Simulation summary

* Ga1 Mg1 Zn2 (C2/m): r2SCAN density 5.642 g/cc, avg. NN distance rNN 2.760 angstrom, a-axis length 9.158 angstrom, length of lattice vector b 2.986 angstrom, c-axis lattice parameter 4.900 angstrom, conventional unit cell angle β 99.04 deg
* Au1 La2 Li1 O2 S1 Te1 (Pm), 2/2 SL: PBEsol density 7.256 g/cc, avg. NN distance rNN 2.439 angstrom, a-axis length 8.237 angstrom, length of lattice vector b 4.120 angstrom, c-axis lattice parameter 9.082 angstrom, conventional unit cell angle β 90.38 deg
* Ce2 Ni1 Zn3 (Pmm2): PBEsol density 8.016 g/cc, avg. NN distance rNN 2.679 angstrom, a-axis length 3.238 angstrom, length of lattice vector b 4.448 angstrom, c-axis lattice parameter 7.696 angstrom, average nearest-neighbor distance around Ce (CN = 14) 3.066 angstrom
* In2AsP (P4/nmm), 2 + 2 superlattice: r2SCAN density 6.357 g/cc, avg. NN distance rNN 2.747 angstrom, a-axis length 3.951 angstrom, c-axis lattice parameter 11.23 angstrom, average nearest-neighbor distance around P (CN = 6) 2.775 angstrom, average nearest-neighbor distance around As (CN = 6) 2.822 angstrom
* Au1 Sc1 (Pmma): PBEsol density 10.63 g/cc, avg. NN distance rNN 2.858 angstrom, a-axis length 4.725 angstrom, length of lattice vector b 3.322 angstrom, c-axis lattice parameter 4.813 angstrom, average nearest-neighbor distance around Sc (CN = 12) 3.039 angstrom
* Mn1 Mo1 V2 (Immm): r2SCAN density 8.018 g/cc, avg. NN distance rNN 2.532 angstrom, a-axis length 2.968 angstrom, length of lattice vector b 4.255 angstrom, c-axis lattice parameter 8.290 angstrom, average nearest-neighbor distance around Mn (CN = 14) 2.741 angstrom
* Ga1 K1 O1 S1 (Pmm2): r2SCAN density 3.182 g/cc, avg. NN distance rNN 2.179 angstrom, a-axis length 3.305 angstrom, length of lattice vector b 3.750 angstrom, c-axis lattice parameter 6.606 angstrom, average nearest-neighbor distance around S (CN = 2) 2.273 angstrom
* Cd1 Ti2 (I4/mmm): r2SCAN density 6.341 g/cc, avg. NN distance rNN 2.821 angstrom, a-axis length 2.843 angstrom, c-axis lattice parameter 13.49 angstrom, average nearest-neighbor distance around Cd (CN = 12) 3.030 angstrom; vs experiment: a = 2.865, c = 13.42 Å (powder, X-ray diffraction)
* Al1 Au1 Pt1 (Cmme), 2/2 SL: r2SCAN density 14.94 g/cc, avg. NN distance rNN 2.574 angstrom, a-axis length 4.240 angstrom, length of lattice vector b 10.32 angstrom, c-axis lattice parameter 8.514 angstrom, average nearest-neighbor distance around Au (CN = 14) 2.951 angstrom
* Co1 Ge4 Ni6 Pd1 (P4mm), 2/2 SL: r2SCAN density 9.017 g/cc, avg. NN distance rNN 2.334 angstrom, a-axis length 3.500 angstrom, c-axis lattice parameter 24.30 angstrom, average nearest-neighbor distance around Co (CN = 9) 2.576 angstrom, average nearest-neighbor distance around Pd (CN = 9) 2.687 angstrom
* K1 Na1 Nb2 O6 (P4mm), 2/2 SL: HSE06 density 4.527 g/cc, avg. NN distance rNN 2.055 angstrom, a-axis length 3.931 angstrom, c-axis lattice parameter 16.32 angstrom, average nearest-neighbor distance around K (CN = 12) 2.838 angstrom, average nearest-neighbor distance around Na (CN = 12) 2.808 angstrom; vs experiment: Na0.5K0.5NbO3 (alloy, Amm2): density 4.46 g/cm³ (ceramic, hot pressed, 98.9% dense)
* Pb1 S2 (Pnnm): HSE06 density 5.318 g/cc, avg. NN distance rNN 2.365 angstrom, a-axis length 5.402 angstrom, length of lattice vector b 7.028 angstrom, c-axis lattice parameter 4.463 angstrom, mean shortest distance from S to any other atom 2.058 angstrom
* Al1 In1 Se3 (R3m): r2SCAN+D3(BJ) density 4.964 g/cc, avg. NN distance rNN 2.480 angstrom, a-axis length 3.915 angstrom, c-axis lattice parameter 28.63 angstrom, average nearest-neighbor distance around Al (CN = 4) 2.431 angstrom
* SrCaMg2Cu4 (P4/mmm), 1 + 1 superlattice: r2SCAN density 4.538 g/cc, avg. NN distance rNN 2.740 angstrom, a-axis length 3.434 angstrom, c-axis lattice parameter 13.35 angstrom, average nearest-neighbor distance around Ca (CN = 14) 3.225 angstrom, average nearest-neighbor distance around Sr (CN = 14) 3.345 angstrom
* Li2 Rb1 Se1 Te1 Tl1 (P4mm), 1/1 SL: PBEsol density 5.189 g/cc, avg. NN distance rNN 2.902 angstrom, a-axis length 4.500 angstrom, c-axis lattice parameter 8.063 angstrom, average nearest-neighbor distance around Te (CN = 4) 2.821 angstrom, average nearest-neighbor distance around Se (CN = 4) 2.582 angstrom
* Al2S2Te (I41md): HSE06 density 3.178 g/cc, a-axis length 7.101 angstrom, average nearest-neighbor distance around Al (CN = 4) 2.364 angstrom